BLYP run on MgTe (#216) finished: calculated band gap = 2.54 eV [experiment: band gap 3.5 eV (quoted in the Experimental column of Table 1)]
r²SCAN run on NaLi2BiBr6 (#146) finished: energy of formation = -1.49 eV per atom
SOGGA11 run on LiSrAs (#194) finished: calculated smallest direct gap = 1.384 eV
LDA run on Al4AsBi3 (Pmm2) finished: volume = 28.4 Å³ per atom
MACE-MPA-0 (machine-learned potential) run on GaBP2 (#160) finished: shear modulus (Hill average) = 46.08 GPa, Young's modulus (Hill average) = 119.1 GPa, elastic constant C11 = 143.6 GPa, elastic constant C12 = 54.45 GPa, elastic constant C13 = 64.03 GPa, elastic constant C33 = 228.7 GPa
GGA-PBEsol run on SrGeCl6 (Fm-3m) finished: mean electron mass = 0.46 electron masses
r²SCAN run on MgGeN2 (I-42d) finished: lattice constant a = 4.676 Å, lattice constant c = 8.577 Å, density = 4.425 g/cm³, mean distance to the nearest neighbour = 1.923 Å, shortest distance from Mg to its first shell of neighbours = 2.081 Å, longest distance from Mg to its first shell of neighbours = 2.081 Å [experiment: MgGeN2 (Pna21): density 4.41 g/cm³ (X-ray density, X-ray powder diffraction)]
v2-sregTM run on Zn3Al2Se6 (R3) finished: hole mass (harmonic mean over directions) = 0.963 m_e
TASK run on Bi2O2S (#15) finished: calculated smallest direct gap = 2.489 eV
vdW-DF3-opt2 run on PtLiAgSb (#216), on the lattice of PtPdAgSb finished: density of states within about 0.2 eV of the Fermi level = 0.293 states/eV per atom, mean Fermi velocity = 8.272 10⁵ m/s
GGA-PBEsol run on Nb2TaMo2 (#139) finished: elastic constant C33 = 337.0 GPa, elastic constant C44 = 69.46 GPa, Drude plasma energy (mean over directions) = 7.785 eV, Drude plasma energy (in the basal plane) = 8.091 eV, Drude plasma energy (along c) = 7.134 eV, resistivity times mean free path, ρλ (mean over directions) = 6.135 10⁻¹⁶ Ω m²
MACE-MPA-0+D3(BJ) (machine-learned potential) run on Sn3ZnO4 (#38), -1% biaxial strain in the (001) plane finished: lowest optical phonon at the zone centre (negative if imaginary) = 52.39 cm⁻¹